Simulation summary

With GFN1-xTB (tight binding), we obtain for GeSi2N4 [Cc] (-3% biaxial strain in the (001) plane) a calculated band gap of 3.82 eV. With GW (G0W0 from PBE), we obtain for ordered Sc0.5In0.5N [R-3m] (-1% biaxial strain in the (0001) plane) a calculated smallest direct gap of 3.113 eV. Calculations on Li2SiWO6 [P4/m] with PET-MAD-S 1.6 (machine-learned potential) yield an elastic constant C44 of 108.8 GPa. With GGA-PBEsol, we obtain for MnFeCo2Ni4 [C2/m] (-3.6% uniaxial strain along [001]) a magnetic moment of 1.29 μB per atom. Calculations on Ba2AlNbO6 [P4/mmm] with PET-OMat-S (machine-learned potential) yield a bulk modulus of 151 GPa. With PBE+rVV10L, we obtain for NbCl5 [I4/m] (remark: doubtful) a hole mass (harmonic mean over directions) of 3.026 m_e. Calculations on CoGe [P63/mmc] with GGA-PBE yield a density of states within about 0.2 eV of the Fermi level of 0.531 states/eV per atom and a mean Fermi velocity of 5.244 10⁵ m/s. With GGA-PBEsol, we obtain for ordered Mg0.5Cd0.5S [P3m1] a volume of 23.7 Å³ per atom. Calculations on ZrNb2C3 [P-3m1] with SevenNet-0 (machine-learned potential) yield a volume of 12.0 Å³ per atom. With DFT-LDA, we obtain for TaSiC2 [P63mc] a density of states within about 0.2 eV of the Fermi level of 0.366 states/eV per atom. With HSE06@PBE, we obtain for MgCd2ZnSe4 [Amm2] (-3.6% uniaxial strain along [100]) a calculated smallest direct gap of 1.847 eV. With r²SCAN, we obtain for HfTa2ZrSi4 [Pmm2] (-2% biaxial strain in the (001) plane) a lattice constant a of 2.980 Å, a lattice constant b of 8.336 Å, a lattice constant c of 5.441 Å, a density of 9.139 g/cm³, a mean distance to the nearest neighbour of 2.698 Å and a shortest distance from Si to its first shell of neighbours of 2.660 Å. With EAM (force field), we obtain for PtCuAl4 [P4/mmm] (remark: without LO-TO splitting) a highest zone-center phonon of 331 cm⁻¹. With r²SCAN, we obtain for MnPtAs [P42/mmc] (on the lattice of MnPtSb) a magnetic moment of 1.58 μB per atom. Calculations on beta-ThNi2P2 (+2.25% biaxial strain in the (100) plane) with GGA-PBEsol yield a density of states within about 0.2 eV of the Fermi level of 0.450 states/eV per atom, an energy relative to the unstrained cell of 11.38 meV/atom and a mean in-plane stress, positive in tension of 5.345 GPa. With GFN1-xTB (tight binding), we obtain for anatase TiO2 (+1% biaxial strain in the (001) plane) a volume of 10.2 Å³ per atom. Measurements on unstrained TiO2 (I41/amd) find a volume of 11.37 Å³/atom (298 K, diffraction). Calculations on Hf4MnSb [P4/mcc] with GGA-PBE yield a formation energy of -0.26 eV per atom. With GGA-PBEsol, we obtain for CuCdZnO3 [P3m1] a magnetic moment of 0.08 μB per atom. With GGA-PBE, we obtain for HfCoVSi2 [I-4m2] a density of states at the Fermi level of 0.705 states/eV per atom, a spin polarisation near the Fermi level of 1.87 % and a largest spin moment on one atom of 0.924 μB. Calculations on ordered Mg0.5Cd0.5S0.5Te0.5 [P3m1] (+3% biaxial strain in the (0001) plane) with PBE+D3(BJ) (remark: without LO-TO splitting) yield a highest zone-center phonon of 348 cm⁻¹. With r2SCAN+D3(BJ), we obtain for As8Te9 [R-3m] (remark: doubtful: it includes the strain energy of another functional's geometry) a formation energy of 0.03 eV per atom. With GGA-PBEsol, we obtain for GaAl2Sb3 [I-4m2] a lowest optical phonon at the zone centre (negative if imaginary) of 53.39 cm⁻¹. Calculations on LuAl2N3 [Immm] with MACE-MPA-0 (machine-learned potential) yield a shear modulus (Hill average) of 128.2 GPa, a Young's modulus (Hill average) of 323.9 GPa, a Poisson's ratio (Hill average) of 0.264, a longitudinal speed of sound in a polycrystal of 7.365 km/s, a transverse speed of sound in a polycrystal of 4.172 km/s and an elastic Debye temperature of 637.2 K. With r²SCAN, we obtain for BiAlO3 [I4/mcm] (on the lattice of InAlO3) a calculated smallest direct gap of 2.539 eV. Calculations on Ba2OI2 [Cmmm] with HSE06@PBE yield a calculated smallest direct gap of 3.618 eV. Calculations on TaTi3O8 [C222] with GGA-PBE yield a formation energy of -2.98 eV per atom. With GGA-PBEsol, we obtain for TiV3O8 [P2/m] (-1.5% biaxial strain in the (001) plane) a longest distance from V to its first shell of neighbours of 1.961 Å and a strain normal to the (001) plane of 1.789 %. Calculations on SnPb2CGe2 [P3m1] with r²SCAN yield a density of states within about 0.2 eV of the Fermi level of 0.392 states/eV per atom. With PET-OMat-S (machine-learned potential), we obtain for Y3Al2InN6 [P31m] a formation energy of -1.13 eV per atom. Calculations on ordered CdSe0.5S0.5 [Pmn21] with GGA-PBEsol (remark: doubtful) yield a hole mass (harmonic mean over directions) of 0.186 m_e. Calculations on TaMoPt4Si6 [Pm] (+1.6% uniaxial strain along [001]) with GGA-PBE yield a lattice constant a of 5.523 Å, a lattice constant b of 3.528 Å, a lattice constant c of 9.441 Å, a density of 11.06 g/cm³, a mean distance to the nearest neighbour of 2.466 Å and a shortest distance from Ta to its first shell of neighbours of 2.588 Å. Calculations on CuGaCr2Se6 [R3] with DFT-LDA yield a density of states within about 0.2 eV of the Fermi level of 0.354 states/eV per atom, a spin polarisation near the Fermi level of 48.21 % and a largest spin moment on one atom of 2.301 μB.